DFT results

## CuPt-ordered InGaP2 [R3m], +2% biaxial strain in the (0001) plane, other dimensions held
GGA-PBE results
remark: without LO-TO splitting
highest optical phonon frequency at Γ: 325 cm^-1
experiment: unstrained InGaP2 (alloy, F-43m): highest zone-centre phonon 372 cm⁻¹ (infrared transmission)

## rhombohedral TaTiC2 [R3m, rhombohedral]
TPSS results
density of states N(E) averaged over approximately E_F ± 0.2 eV: 0.346 states/eV per atom
mean magnitude of the group velocity on the Fermi surface: 5.005 10⁵ m/s

## rhombohedral TaVSiN [R3m, rhombohedral], external pressure of 1.5 GPa
SCAN results
V/N: 12.2 Å³/atom

## orthorhombic CuS2 [Pnnm, orthorhombic], uniaxial strain ∥ [100]: +1.5%
GGA-PBEsol results
density of states N(E) averaged over approximately E_F ± 0.2 eV: 0.442 states/eV per atom

## LiLaBi2O7 [I-4m2], +3.6% shear strain between [100] and [001]
r²SCAN results
remark: doubtful
density of states N(E) averaged over approximately E_F ± 0.4 eV: 0.078 states/eV per atom

## monoclinic Sn6Cu5Au [C2/m, monoclinic], uniaxial strain ∥ [100]: +1%
GGA-PBE results
density of states N(E) averaged over approximately E_F ± 0.4 eV: 0.360 states/eV per atom
E_strained − E_unstrained: 0.451 meV atom⁻¹
uniaxial stress σ (positive in tension): 0.655 GPa

## tetragonal Pt2ThSi2 [P4/nmm, tetragonal], -1% (001) biaxial strain
GGA-PBEsol results
V/N: 17.4 Å³/atom

## InGa4AlN6 [Cm]
SevenNet-l3i5 (machine-learned potential) results
lowest q = 0 optical phonon frequency ν_opt (minus sign if imaginary): 129.7 cm^-1

## tetragonal PaNa3F8 [I4/mmm, tetragonal], +2.4% [001] uniaxial strain, lateral dimensions fixed
r2SCAN+rVV10 results
E_strained − E_unstrained: 2.391 meV atom⁻¹
uniaxial stress σ (positive in tension): 2.399 GPa

## Na6SbBi [P-6m2]
PET-MAD-S 1.6 (machine-learned potential) results
remark: without LO-TO splitting
highest optical phonon frequency at Γ: 198 cm^-1

## bcc In
GGA-PBE results
V/N: 27.3 Å³/atom
experiment: In (I4/mmm): volume 26.02 Å³/atom (diffraction)

## trigonal GeSiCSn [P3m1, trigonal]
LDA results
density of states N(E) averaged over approximately E_F ± 0.2 eV: 0.184 states/eV per atom

## trigonal SnSi3Ge4 [P3m1, trigonal], +0.5% (11-20) biaxial strain
PET-OMat-S (machine-learned potential) results
V/N: 24.1 Å³/atom

## cubic MoZnBa2O6 [Fm-3m, cubic], external pressure of 12 GPa
GGA-PBE results
remark: doubtful
ε_s: 25.7

## monoclinic Al3Cu [C2/m, monoclinic]
EAM (force field) results
V/N: 15.5 Å³/atom

## tetragonal V2Ag2CaO7 [I4/mmm, tetragonal]
r²SCAN results
largest local spin magnetic moment μ_spin: 0.000 μB

## cubic CdPtSi [F-43m, cubic]
r²SCAN results
computed VBM–CBM gap: 0.00 eV

## PbSnO2S [P4/mmm], at 3 GPa
GGA-PBEsol results
V/N: 16.3 Å³/atom

## high-temperature clinoenstatite (MgSiO3), +1% (010) biaxial strain
HSE06@PBE results
computed VBM–CBM gap: 6.34 eV
experiment: unstrained MgSiO3 (enstatite, Pbca): band gap 8.8 eV (300 K, normal-incidence specular reflectance)

## rhombohedral TiBi2ScO6 [R3, rhombohedral], -1.5% (0001) biaxial strain
r2SCAN+rVV10 results
computed VBM–CBM gap: 0.00 eV

## tetragonal TaAlCa2O6 [P4/mmm, tetragonal]
rSCAN results
remark: doubtful
electron effective mass m*: 0.42 m_0

## tetragonal ZrHf3O8 [P-42m, tetragonal], -2.25% (001) biaxial strain
GGA-PBE results
electron effective mass m*: 1.05 m_0

## wurtzite AlN [P63mc], +2% biaxial strain in the (0001) plane
GGA-PBE results
E_strained − E_unstrained: 11.21 meV atom⁻¹
⟨σ_∥⟩ (tension positive): 8.218 GPa

## rhombohedral NaSbN2 [R-3m, rhombohedral]
rSCAN results
remark: doubtful: it includes the strain energy of another functional's geometry
E_f: 0.00 eV/atom